## thortveitite-type In₂Si₂O₇
HSE06 results
calculated bandgap: 4.76 eV

## Ac2 Hg1 In1 (#51)
r²SCAN results
density ρ: 9.43 g/cm³
energy above the convex hull of competing phases: 39 meV atom⁻¹
energy of cohesion: 3.02 eV atom⁻¹
DOS at the Fermi level: 1.03 per eV per atom

## In1 Sc1 Te3 (#36)
the study of doping limits (r²SCAN+rVV10, against HSE06's band edges) results
depth of the n-type pinning level below the bottom of the conduction band: 0.002 eV
E_pin(p-type) − E_VBM: -0.24 eV

## KTl2BS3 (P21/m)
HSE06 with spin-orbit coupling results
difference between the direct and fundamental band gaps (HSE06+SOC): 0.00 eV
HSE06 energy gap without minus with spin-orbit interaction: 0.25 eV

## C2 F6 O6 S2 Zn1 (#148)
HSE06+D3 results
calculated Eg^dir: 8.37 eV
density ρ: 2.71 g/cm³
energy above the convex hull of competing phases: 130 meV atom⁻¹

## O3 Y1 Zr1 (#5), (011) slab
r²SCAN results
γ_surf: 0.93 J/m^2

## Bi1 Te2 Tl1 (#166)
HSE06+D3 results
mean atomic volume: 32.9 Å3/atom

## Mg₃Al₄Rh(HPO₄)₄(PO₄)₄·8H₂O (#1)
r²SCAN results
remark: the magnetic order is undecided
maximum local magnetic moment: 0.71 μ_B
magnetisation μ0M: 0.02 T
energy of the lowest non-ferromagnetic order relative to the ferromagnetic state: 0.0 meV per magnetic atom

## C2 Ni1 Sc1 (#129), (110) slab, nonmagnetic calculation
r²SCAN results
γ_surf: 1.39 J/m^2

## Rb6SBr4 (R-3c)
HSE06 results
calculated Eg^dir: 2.69 eV

## kagome-staircase Ni₃V₂O₈, (110) slab, slab: large
RPBE results
RPBE adsorption energy of H: -0.79 eV

## As4 Rh6 Sr1 (#187)
r²SCAN results
mean atomic volume: 15.8 Å3/atom
observed: volume 15.66 Å³/atom (diffraction)